Computed values

Within PBEsol, Pb2ZrGeN4 [Cm, no. 8] (at 15 GPa) is found to have a maximum first-shell Ge–neighbour separation r_max of 1.842 Å and a change in cell volume of -12.48 %.
An isolated sheet of VSeTe was studied in HSE06 (remark: doubtful), where its VBM depth below vacuum equals 5.7 eV.
Within PBE+U, Ca3Mn2TiO8 [P1, no. 1] is found to have a net magnetic moment μ of 0.3 μ_B/atom.
Within HSE06, ScNbO4 [P-4m2] is found to have a theoretical minimum direct band gap of 3.592 eV. In the lab, ScNbO4 (P2/c) shows an optical gap of 4.8 eV (from a fit with excitons, not a Tauc plot, at room temperature, by diffuse reflectance, on a powder).
Within PBE+D3(BJ), TaWS2Se2 [P-6m2, no. 187] is found to have a density of electronic states g(E) within roughly 0.2 eV on either side of the Fermi level of 0.450 states/eV per atom, an isotropically averaged Drude plasma energy of 1.884 eV, an unscreened plasma energy in the basal plane of 2.265 eV, an unscreened plasma frequency along c of 0.625 eV, a bulk resistivity × MFP, directional mean of 31.62 10⁻¹⁶ Ω m² and a resistivity–mean free path product in the basal plane of 21.74 10⁻¹⁶ Ω m².
Within PBEsol, Mg2CuO3 [P-3m1, no. 164] is found to have a density of electronic states g(E) within roughly 0.2 eV on either side of the Fermi level of 0.670 states/eV per atom, a spin polarization around the Fermi energy of -99.99 % and a maximum local spin moment of 0.607 Bohr magnetons.
SnGeTe2 [Pmn21] (-2.25% biaxial strain in the (010) plane, other dimensions held) was studied in PBE (remark: doubtful), where its density of electronic states g(E) within roughly 0.2 eV on either side of the Fermi level equals 0.057 states/eV per atom.
Ge2SiN4 [P21/m, no. 11] (-0.75% biaxial strain in the (001) plane) was studied in PBEsol, where its maximum first-shell N–neighbour separation r_max equals 1.851 Å and its perpendicular strain ε⊥ along the (001) normal equals 0.579 %.
Within WC, WReO6 [P4/mmm] (+1.5% biaxial strain in the (110) plane) is found to have a density of electronic states g(E) within roughly 0.2 eV on either side of the Fermi level of 0.167 states/eV per atom, a strain energy Es of 8.659 meV per atom and a mean biaxial stress (tension positive) of 6.600 GPa.
monoclinic ZrO2 [P21/c] (-1% biaxial strain in the (010) plane) was studied in PBEsol, where its theoretical minimum direct band gap equals 3.596 eV. In experiments on unstrained ZrO2 (monoclinic, P21/c), the smallest direct gap is 5.3 eV (electron energy loss spectroscopy).
Within HSE06@PBE, CdP2SnS6 [R3, no. 146] is found to have a theoretical band gap Eg of 2.5 eV.
Within PBE+D3(BJ), HfSnS4 [P-3m1] (-0.8% biaxial strain in the (0001) plane) (remark: without LO-TO splitting) is found to have a highest Γ-point phonon frequency of 361 cm^-1.
Within r2SCAN, AgAuBr2 [P3m1] is found to have a theoretical band gap Eg of 0.3 eV.
Within PBE+rVV10L, TaFeGe [P-62m, no. 189] (remark: doubtful: it includes the strain energy of another functional's geometry) is found to have a formation energy of -0.3 eV per atom.
Sc4In3N7 [R-3m, no. 166] (+2% biaxial strain in the (0001) plane) was studied in PBE, where its V/N equals 12 Å³/atom.
rutile tin(IV) oxide [P42/mnm, no. 136] (-3% uniaxial strain along [001]) was studied in PBE0@PBE, where its theoretical band gap Eg equals 3.7 eV. In the lab, unstrained SnO2 (P42/mnm) shows a band gap of 3.5 eV (approximate).
Within PBEsol, Ag3Cu3Sn2 [Pm] (remark: doubtful: it includes the strain energy of another functional's geometry) is found to have a formation energy of 0.1 eV per atom.
CuAgAl2Se4 [I-4, no. 82] (+2% biaxial strain in the (001) plane, other dimensions held) was studied in PBEsol, where its electron effective mass equals 0.10 m0.
ordered Ga0.2In0.8As [Imm2, no. 44] (at 0.5 GPa) was studied in PBEsol, where its unit cell dimension a equals 4.230 Å, its b equals 21.18 Å, its cell parameter along the c axis equals 5.989 Å, its mass per unit volume equals 5.592 g/cm³, its mean nearest-neighbor separation equals 2.557 Å and its mean bond length between the In site and its 4 nearest neighbours equals 2.623 Å.
CuAsN2 [I-42d, no. 122] was studied in PBE, where its theoretical band gap Eg equals 0.0 eV.
LuH3O3 [P63] (-1.5% biaxial strain in the (11-20) plane) was studied in PBEsol, where its electron effective mass equals 0.48 m0.
MoReS2Se2 [P-6m2] (-0.5% biaxial strain in the (0001) plane) was studied in PBE+D3(BJ), where its V/N equals 18 Å³/atom.
2H-SiC [P63mc] (started as wurtzite) was studied in HSE06, where its theoretical minimum direct band gap equals 5.070 eV. Experiment gives SiC (cubic, F-43m) a smallest direct gap of 6.0 eV (300 K).
Within PBEsol, rutile CrO2 [P42/mnm] is found to have a formation energy of -2.0 eV per atom. As measured, CrO2 (P42/mnm) has a formation enthalpy of -598 kJ/mol, or -2.066 eV/atom (298 K).
La4PO4Cl [C2/m, no. 12] (on the lattice of Y4PO4Cl) was studied in PBE, where its theoretical band gap Eg equals 1.2 eV.
Ba2LaNbO6 [C2/m, no. 12] (+2% biaxial strain in the (001) plane) was studied in PBEsol, where its maximum first-shell Ba–neighbour separation r_max equals 2.851 Å and its perpendicular strain ε⊥ along the (001) normal equals -1.977 %.
Within PBE, Pb2GaVO6 [P4/mmm, no. 123] is found to have a formation energy of -1.6 eV per atom.
Pb2BiNbO6 [Pmm2] was studied in r2SCAN+rVV10, where its maximum first-shell Pb–neighbour separation r_max equals 2.807 Å.
Within PET-OMat-S (machine-learned potential), nickel monosilicide [Pmmn, no. 59] (-2.25% uniaxial strain along [100]) (remark: without LO-TO splitting) is found to have a highest Γ-point phonon frequency of 405 cm^-1. Experimentally, NiSi (Pnma) has a highest zone-centre phonon of 398 cm⁻¹ (film, Raman scattering at room temperature).
Within optB88-vdW, ordered In1.5Ga0.5O3 [R3, no. 146] is found to have a theoretical band gap Eg of 1.4 eV.
Hf3P2S3 [P-62m, no. 189] was studied in PBE (remark: doubtful: it includes the strain energy of another functional's geometry), where its formation energy equals -1.1 eV per atom.
Within PBEsol, lanthanum yttriate [P21/m, no. 11] is found to have a theoretical band gap Eg of 3.9 eV.